HSE06+D3(BJ) gives C20H14N2O8 (P-1) (at 2 GPa) a volume of 8.8 Å³/atom. Measurements on C20H14N2O8 (P-1) at ambient pressure find a volume of 9.84 Å³/atom (296 K, diffraction).

r2SCAN gives Pd3Ag2 (P4/mmm) (+2% biaxial strain in the (001) plane) a mean in-plane stress, positive in tension of 1.704 GPa.

MACE-MPA-0 (machine-learned potential) gives Sc2GeS (P3m1) a formation energy of -1.26 eV/atom.

PBEsol predicts that RbInI4O12 (C2) (+1% biaxial strain in the (001) plane, other dimensions held) (remark: doubtful) has a hole mass (harmonic mean over directions) of 2.371 m_e.

mBEEF predicts that α-NbPd3 (at 8 GPa) has a density of states within about 0.2 eV of the Fermi level of 0.416 states/eV per atom and a mean Fermi velocity of 4.933 10⁵ m/s.

SevenNet-0 (machine-learned potential) gives Pt5Au3 (R-3m) a volume of 16.6 Å³/atom.

vdW-DF gives Cd2Sn3S3Se2 (R-3m) a hole mass (harmonic mean over directions) of 0.362 m_e.

r2SCAN gives Sc4S3 (Cmmm) (-1.5% biaxial strain in the (001) plane) a density of states within about 0.2 eV of the Fermi level of 0.481 states/eV per atom, an energy relative to the unstrained cell of 5.194 meV/atom and a mean in-plane stress, positive in tension of -2.822 GPa.

PBEsol gives ordered Mg0.8Zn0.2S (R3m) (-1.5% uniaxial strain along [11-20]) a mean electron effective mass of 0.23 m_e.

PBEsol gives ordered Ba0.5Sr0.5TiO3 (R3m) an elastic constant C33 of 261.9 GPa, an elastic constant C44 of 45.80 GPa, a Poisson's ratio (Hill average) of 0.300, a longitudinal speed of sound in a polycrystal of 6.290 km/s, a transverse speed of sound in a polycrystal of 3.362 km/s and an elastic Debye temperature of 485.0 K.

PET-OMat-S (machine-learned potential) predicts that Rh4P4Se3S (R3) has a formation energy of -0.67 eV/atom.

PET-OMat-S (machine-learned potential) predicts that InGa2Al3As6 (P3m1) has a shear modulus (Hill average) of 35.25 GPa, a Young's modulus (Hill average) of 88.59 GPa, an elastic constant C11 of 110.6 GPa, an elastic constant C12 of 40.72 GPa, an elastic constant C13 of 28.89 GPa and an elastic constant C33 of 128.2 GPa.

LDA predicts that gamma′-TiCo3 (-1.5% uniaxial strain along [111]) has a net magnetic moment of 0.00 μB/atom.

r2SCAN predicts that ScAuIn5 (P4/mmm) (-1% uniaxial strain along [001]) has a volume of 23.4 Å³/atom.

PBEsol predicts that Na3CaYS4 (P-43m) (remark: without LO-TO splitting) has a highest zone-center phonon frequency of 312 cm-1.

PBEsol gives ordered Mg0.4Zn0.6O (Imm2) (-1.5% biaxial strain in the (001) plane) a mean electron effective mass of 0.24 m_e.